- ScAl₄P₃Se₃ (Pmm2): r2SCAN (remark: without LO-TO splitting) top optical phonon 439 cm⁻¹
- ordered Mg₀.₅Hg₀.₅S (P-4m2), -3% uniaxial strain along [100]: PBEsol energy relative to the unstrained cell 3.333 meV/atom, uniaxial stress, positive in tension -1.474 GPa
- SrMg₂Bi₂ (I4/mmm), +1% biaxial strain in the (001) plane: PBEsol energy relative to the unstrained cell 1.372 meV/atom, mean in-plane stress, positive in tension 0.716 GPa
- half-Heusler DyPdBi: PBEsol+U+SOC (remark: not the ground state) density of states within about 0.2 eV of the Fermi level 0.057 states/eV per atom, largest spin moment on one atom 4.891 μB, largest orbital moment on one atom, in size 2.199 μB
- Ta₄Nb₄CoRu (Cmmm): PET-OMat-S (machine-learned potential) energy of formation -0.1 eV per atom
- TaNbMoPd (F-43m): PBEsol (remark: without LO-TO splitting) top optical phonon 212 cm⁻¹
- MoSnS₄ (I-4): PBEsol (remark: doubtful: the cell is unstable against strain in DFT) elastic constant C11 15.76 GPa, elastic constant C12 7.87 GPa, elastic constant C13 11.43 GPa, elastic constant C33 26.63 GPa, elastic constant C44 -21.61 GPa
- SrHfPt (P4/nmm): SevenNet-l3i5 (machine-learned potential) volume 27 Å³ per atom
- Ag₃TiAl₄ (P4/mmm), on the lattice of Ag3CoAl4: PBEsol lowest optical phonon at the zone centre (negative if imaginary) 66.36 cm⁻¹
- Ba3OTe2 (P-3m1): SevenNet-0 (machine-learned potential) energy of formation -1.9 eV per atom
- Sn₂GePb₇ (R3m): PBEsol energy of formation 0.3 eV per atom
- β-yttrium trialuminide: HISS+SOC theoretical band gap 0.0 eV
- AgZn₂GaTe₄ (I-42m): r2SCAN mean electron mass 0.10 electron masses
- 2H-MoTe2 (P63/mmc), -1% uniaxial strain along [1-100]: r²SCAN+rVV10 (remark: without LO-TO splitting) top optical phonon 294 cm⁻¹ [lab value: unstrained MoTe2 (P63/mmc): highest zone-centre phonon = 290 cm⁻¹ (micro-Raman)]
- Ti₄Ru (I4/m): r2SCAN density of states within about 0.2 eV of the Fermi level 1.253 states/eV per atom
- Co₂AuSn₂ (P3m1), at 3 GPa: PBEsol density of states within about 0.2 eV of the Fermi level 0.840 states/eV per atom, spin polarisation near the Fermi level -13.32 %, largest spin moment on one atom 0.225 μB
- ordered In₀.₂₅Ga₀.₇₅As (Pmm2), +1% biaxial strain in the (010) plane, other dimensions held: HSE06 theoretical band gap 0.8 eV [lab value: In0.25Ga0.75As (alloy, F-43m): band gap = 1.18 eV (film, strained on GaAs, optical measurement)]
- ordered Cs₀.₅Rb₀.₅NaS (P4mm): PET-OMAD-S+D3(BJ) (machine-learned potential) volume 27 Å³ per atom
- La₂Ni₂AlSi (P4mm): PET-OMat-S (machine-learned potential) bulk modulus 56 GPa
- GaAl₄P₄N (P1): r2SCAN volume 18 Å³ per atom
- Pt₃B (P6₃22): optB88-vdW density of states within about 0.2 eV of the Fermi level 0.368 states/eV per atom
- HfPtSi (Imm2): r2SCAN energy of formation -1.1 eV per atom
- Mo5As2P3 (P-6m2): N12 energy of formation -0.7 eV per atom
- MgAgAs-type TiPtGe: PBEsol bulk modulus 168 GPa
- ordered AlP₀.₅As₀.₅ (P3m1), +1.2% biaxial strain in the (0001) plane: r2SCAN energy relative to the unstrained cell 3.638 meV/atom, mean in-plane stress, positive in tension 2.211 GPa
- Be₃ZnS₃Se (P3m1): MACE-MPA-0 (machine-learned potential) energy of formation -0.9 eV per atom
- PbZn₂HgSe₂Te₂ (Cm): PBEsol theoretical band gap 0.8 eV
- TiNiSi₄ (R-3m), -1.5% uniaxial strain along [11-20]: LDA volume 14 Å³ per atom
- V₃Ta₂WC₆ (P4mm): HSE06 theoretical band gap 0.0 eV
- CaPtPb2O6 (Cmmm), +1.5% uniaxial strain along [100]: PBEsol lowest optical phonon at the zone centre (negative if imaginary) 65.37 cm⁻¹
- Na₃MnH₆ (R-3): PBEsol+SOC net moment 0.2 μB per atom
- Ag₂ZnSiS₂Te₂ (C2): B3LYP bulk modulus 41 GPa